Simulation summary

monoclinic PbZn(SCN)4 [C2, no. 5] / r²SCAN / volume: 22 Å³ per atom
monoclinic Zr2Se3S3 [Pm, no. 6] / r²SCAN+rVV10 / formation energy: -1.3 eV per atom
BiSeBr [Pnma] / r²SCAN+rVV10 (remark: without LO-TO splitting) / highest zone-center phonon frequency: 187 cm⁻¹ [experiment: BiSeBr (Pnma): highest zone-centre phonon 180 cm⁻¹ (film, Raman)]
NaNbTe2 [P63/mmc] / r²SCAN+rVV10 with independent particles and G0W0's gap, where absorption reaches 1 per μm (remark: by direct transitions alone, 0.45 eV above the indirect gap) / photon energy at which absorption reaches 1 per μm: 1.26 eV
orthorhombic sodium gold sulfide NaAuS [Cmcm, no. 63] / r²SCAN+rVV10 / net magnetic moment: 0.0 μB per atom
ThZrN2I2 [Pmmn] / r²SCAN+rVV10 / volume: 25 Å³ per atom
rhombohedral In3AsSe2S [R3m, no. 160] / HSE06+D3 / theoretical band gap: 1.1 eV
cubic yttrium platinum telluride Y4PtTe3 [Pm-3m, no. 221], wavelength: 633, thickness: 10 / PBEsol, for the best-conducting or the mean polarisation / energy of the lowest plasmon for the best-conducting or the mean polarisation: 15.39 eV